DFT results

According to r²SCAN, tetragonal ordered PbZr0.5Ti0.5O3 (P4/mmm) has a density ρ of 8.067 g/cc, a ⟨dNN⟩ of 2.149 angstrom, a unit-cell parameter a of 4.072 angstrom, a c of 8.061 angstrom and a Zr-site bond length averaged over the 6 nearest neighbours of 2.064 angstrom.
At the GGA-PBEsol level, trigonal MgCuZn4O6 (P3) shows a density ρ of 5.222 g/cc, a ⟨dNN⟩ of 1.968 angstrom, a unit-cell parameter a of 5.618 angstrom, a c of 5.180 angstrom and a Cu-site bond length averaged over the 4 nearest neighbours of 1.976 angstrom.
According to r²SCAN, Hf4S (Pm-3m) has a density ρ of 11.47 g/cc, a ⟨dNN⟩ of 2.579 angstrom, a unit-cell parameter a of 4.763 angstrom and a S-site bond length averaged over the 6 nearest neighbours of 2.381 angstrom.
At the r2SCAN+D3(BJ) level, TeO2Br2 (P4/mmm) shows a density ρ of 4.452 g/cc, a ⟨dNN⟩ of 2.153 angstrom, a unit-cell parameter a of 3.823 angstrom, a c of 8.150 angstrom and an average distance from the Br site to its first coordination shell of 2.516 angstrom.
At the GGA-PBEsol level, tetragonal ordered Mg0.25Hg0.75Te (P-4m2) shows a density ρ of 6.875 g/cc, a ⟨dNN⟩ of 2.809 angstrom, a unit-cell parameter a of 4.608 angstrom, a c of 12.93 angstrom and a Hg-site bond length averaged over the 4 nearest neighbours of 2.823 angstrom.
At the HSE level, rhombohedral PbHfS3 (R3c) shows a density ρ of 6.732 g/cc, a ⟨dNN⟩ of 2.582 angstrom, a unit-cell parameter a of 6.919 angstrom, a c of 17.20 angstrom and a minimum distance from Pb to any other atom of 2.951 angstrom. Measurements on PbHfS3 (orthorhombic, Pnma) find a density of 6.84 g/cm³ (X-ray density).
According to r²SCAN, orthorhombic Fe4CoCu3B4 (Amm2) has a density ρ of 7.804 g/cc, a ⟨dNN⟩ of 2.077 angstrom, a unit-cell parameter a of 7.102 angstrom, a unit cell dimension b of 4.275 angstrom, a c of 7.234 angstrom and a Cu-site bond length averaged over the 15 nearest neighbours of 2.511 angstrom.
At the r²SCAN level, trigonal TiWMn4 (P-3m1) shows a density ρ of 10.21 g/cc, a ⟨dNN⟩ of 2.442 angstrom, a unit-cell parameter a of 4.689 angstrom, a c of 7.711 angstrom and a Ti-site bond length averaged over the 16 nearest neighbours of 2.785 angstrom.
According to GGA-PBEsol, tetragonal Ag2NiGeSe4 (I-4) (antiferromagnetic order between adjacent (001) planes) has a density ρ of 5.991 g/cc and a ⟨dNN⟩ of 2.376 angstrom.
According to r2SCAN+rVV10, monoclinic ZrMoSe4 (P2/m) has a density ρ of 6.171 g/cc, a ⟨dNN⟩ of 2.593 angstrom, a unit-cell parameter a of 6.151 angstrom, a unit cell dimension b of 3.549 angstrom, a c of 6.200 angstrom and an angle between the a and c axes of the conventional cell of 90.06 deg.
According to HSE06+D3, tetragonal HgF (I4/mmm) has a density ρ of 9.496 g/cc, a ⟨dNN⟩ of 2.143 angstrom, a unit-cell parameter a of 3.745 angstrom, a c of 10.96 angstrom and an average distance from the F site to its first coordination shell of 2.143 angstrom. When it is measured, the density is 8.73 g/cm³ (288 K) and a = 3.673, c = 10.884 Å.
At the r²SCAN level, Ga5P2As3 (I-4m2) shows a density ρ of 4.862 g/cc, a ⟨dNN⟩ of 2.410 angstrom, a unit-cell parameter a of 3.948 angstrom, a c of 27.85 angstrom and a Ga-site bond length averaged over the 4 nearest neighbours of 2.416 angstrom.
At the r²SCAN level, monoclinic LiAuH2S2 (Pm) shows a density ρ of 4.561 g/cc, a ⟨dNN⟩ of 1.704 angstrom, a unit-cell parameter a of 4.784 angstrom, a unit cell dimension b of 4.218 angstrom, a c of 4.882 angstrom and an angle between the a and c axes of the conventional cell of 93.73 deg.
At the r²SCAN level, monoclinic V3Nb7 (C2/m) shows a density ρ of 7.997 g/cc, a ⟨dNN⟩ of 2.646 angstrom, a unit-cell parameter a of 12.82 angstrom, a unit cell dimension b of 4.662 angstrom, a c of 5.612 angstrom and an angle between the a and c axes of the conventional cell of 95.89 deg.
At the GGA-PBEsol level, rhombohedral BaMoCl6 (R-3) shows a density ρ of 3.352 g/cc, a ⟨dNN⟩ of 2.455 angstrom, a unit-cell parameter a of 6.518 angstrom, a c of 18.02 angstrom and an average distance from the Cl site to its first coordination shell of 2.365 angstrom.
According to r²SCAN, rhombohedral ordered Sb0.5P0.5As2Al2 (R3m) has a density ρ of 3.842 g/cc, a ⟨dNN⟩ of 2.463 angstrom, a unit-cell parameter a of 3.993 angstrom, a c of 52.63 angstrom and a Sb-site bond length averaged over the 4 nearest neighbours of 2.823 angstrom.
According to r²SCAN, IrTl2BiO8 (Cmmm) has a density ρ of 9.489 g/cc, a ⟨dNN⟩ of 2.029 angstrom, a unit-cell parameter a of 6.916 angstrom, a unit cell dimension b of 7.157 angstrom, a c of 6.632 angstrom and a Tl-site bond length averaged over the 6 nearest neighbours of 2.239 angstrom.
According to GGA-PBEsol, Zr2VCr2N5 (R3m) has a density ρ of 6.933 g/cc, a ⟨dNN⟩ of 2.103 angstrom, a unit-cell parameter a of 3.081 angstrom, a c of 35.61 angstrom and a Zr-site bond length averaged over the 6 nearest neighbours of 2.223 angstrom.
At the r²SCAN level, orthorhombic Al4Sb3Se (Cmmm) shows a density ρ of 5.062 g/cc, a ⟨dNN⟩ of 2.803 angstrom, a unit-cell parameter a of 8.126 angstrom, a unit cell dimension b of 11.23 angstrom, a c of 3.968 angstrom and an Al-site bond length averaged over the 6 nearest neighbours of 2.829 angstrom.
At the r²SCAN level, trigonal ZrMoCN (P3m1) shows a density ρ of 7.620 g/cc, a ⟨dNN⟩ of 2.231 angstrom, a unit-cell parameter a of 3.060 angstrom, a c of 11.45 angstrom and a Zr-site bond length averaged over the 6 nearest neighbours of 2.335 angstrom.
At the GGA-PBEsol level, orthorhombic Y5P4S (Immm) shows a density ρ of 4.595 g/cc, a ⟨dNN⟩ of 2.767 angstrom, a unit-cell parameter a of 3.947 angstrom, a unit cell dimension b of 5.575 angstrom, a c of 19.72 angstrom and an Y-site bond length averaged over the 6 nearest neighbours of 2.789 angstrom.
At the HSE level, Sr3In3Ge2TaO14 (P321) shows a density ρ of 5.602 g/cc, a ⟨dNN⟩ of 1.958 angstrom, a unit-cell parameter a of 8.605 angstrom, a c of 5.350 angstrom and an In-site bond length averaged over the 4 nearest neighbours of 2.055 angstrom.
According to r²SCAN, orthorhombic Hf5In3 (Cmmm) has a density ρ of 11.87 g/cc, a ⟨dNN⟩ of 3.076 angstrom, a unit-cell parameter a of 8.721 angstrom, a unit cell dimension b of 9.003 angstrom, a c of 4.407 angstrom and a Hf-site bond length averaged over the 12 nearest neighbours of 3.124 angstrom.
At the r²SCAN level, orthorhombic PtCuPO2 (Cmc21) shows a density ρ of 8.004 g/cc, a ⟨dNN⟩ of 1.791 angstrom, a unit-cell parameter a of 3.365 angstrom, a unit cell dimension b of 15.17 angstrom, a c of 5.226 angstrom and an O-site bond length averaged over the 4 nearest neighbours of 2.223 angstrom.
According to r²SCAN, monoclinic NbAs2 (C2/m) (C2 before optimization) has a density ρ of 7.387 g/cc, a ⟨dNN⟩ of 2.609 angstrom, a unit-cell parameter a of 9.370 angstrom, a unit cell dimension b of 3.415 angstrom, a c of 7.836 angstrom and an angle between the a and c axes of the conventional cell of 119.5 deg. When NbAs2 (C2/m) is measured, the density is 7.41 g/cm³ (monoclinic) and a = 9.356, b = 3.383, c = 7.797 Å (powder X-ray diffraction, on the paper's own axes).
According to GGA-PBEsol, rhombohedral CdScSbS (R3m) has a density ρ of 4.412 g/cc, a ⟨dNN⟩ of 2.574 angstrom, a unit-cell parameter a of 4.313 angstrom, a c of 21.81 angstrom and a Sc-site bond length averaged over the 4 nearest neighbours of 2.698 angstrom.
According to r2SCAN+rVV10, TiMo3Se2Te6 (P3m1) has a density ρ of 6.992 g/cc, a ⟨dNN⟩ of 2.671 angstrom, a unit-cell parameter a of 3.532 angstrom and a Ti-site bond length averaged over the 6 nearest neighbours of 2.660 angstrom.
According to r²SCAN, tetragonal PbZrN2 (I-42d) has a density ρ of 7.276 g/cc, a ⟨dNN⟩ of 2.204 angstrom, a unit-cell parameter a of 5.554 angstrom, a c of 9.659 angstrom and a Pb-site bond length averaged over the 4 nearest neighbours of 2.583 angstrom.
At the GGA-PBEsol level, monoclinic K2AuAgTe2 (C2/m) shows a density ρ of 4.821 g/cc, a ⟨dNN⟩ of 2.916 angstrom, a unit-cell parameter a of 15.88 angstrom, a unit cell dimension b of 5.008 angstrom, a c of 5.530 angstrom and an angle between the a and c axes of the conventional cell of 91.80 deg.
According to r²SCAN, tetragonal Ti3AuIn2 (P4/mmm) has a density ρ of 8.652 g/cc, a ⟨dNN⟩ of 2.904 angstrom, a unit-cell parameter a of 2.974 angstrom, a c of 12.37 angstrom and an average distance from the Ti site to its first coordination shell of 3.000 angstrom.
According to GGA-PBEsol, NaCdAsO4 (I-4) has a density ρ of 3.919 g/cc, a ⟨dNN⟩ of 1.867 angstrom, a unit-cell parameter a of 4.971 angstrom, a c of 9.409 angstrom and a Cd-site bond length averaged over the 4 nearest neighbours of 2.168 angstrom.
At the r²SCAN level, tetragonal LaY4Ga5 (P4/mmm) shows a density ρ of 5.977 g/cc, a ⟨dNN⟩ of 3.101 angstrom, a unit-cell parameter a of 3.600 angstrom, a c of 18.07 angstrom and an average distance from the Ga site to its first coordination shell of 3.214 angstrom.